## HgSnAs2 (I-42d, #122)
r2SCAN+rVV10 results
mean atomic volume: 28.1 A^3/atom

## Lu2CdO4 (Fd-3m, #227)
r2SCAN results
mean atomic volume: 14.6 A^3/atom

## Rb4NaNb5O15 (Pm, #6)
r2SCANh results
mean atomic volume: 13.5 A^3/atom

## Ba3ZnO4 (Pnma, #62)
r2SCAN+rVV10 results
mean atomic volume: 17.5 A^3/atom

## ZnMnGeO4 (Pnma, #62)
r2SCAN+U results
mean atomic volume: 11.8 A^3/atom

## Sr3BiO6 (R-3, #148)
r2SCAN results
mean atomic volume: 17.5 A^3/atom

## AgAsO4 (C2/c, #15)
r2SCAN+rVV10 results
mean atomic volume: 14.3 A^3/atom

## Li3MoO4 (Pmmn)
r2SCAN results
mean atomic volume: 10.2 A^3/atom

## alpha-BaZn2As2 (Pnma)
r2SCAN+rVV10 results
mean atomic volume: 22.8 A^3/atom
observed: volume = 23.19 Å³/atom (diffraction)

## Sr2ZrSe4 (Pbam, #55)
r2SCAN+rVV10 results
mean atomic volume: 28.1 A^3/atom

## ordered GeTe0.5Se0.5 (Pm, #6)
r2SCAN+rVV10 results
mean atomic volume: 25.5 A^3/atom

## Sr2MgOsO6 (I4/m, #87)
r2SCAN results
mean atomic volume: 12.2 A^3/atom

## Mn5Ga3 (Cmmm, #65)
r2SCAN results
mean atomic volume: 14.2 A^3/atom

## InTa3N4 (Pm-3m, #221)
r2SCAN results
mean atomic volume: 11.2 A^3/atom

## ZrSnO3 (R-3, #148)
r2SCAN results
mean atomic volume: 18.2 A^3/atom

## olivine-type Mn2SiS4
r2SCAN results
mean atomic volume: 19.7 A^3/atom
observed: volume = 20.00 Å³/atom (diffraction)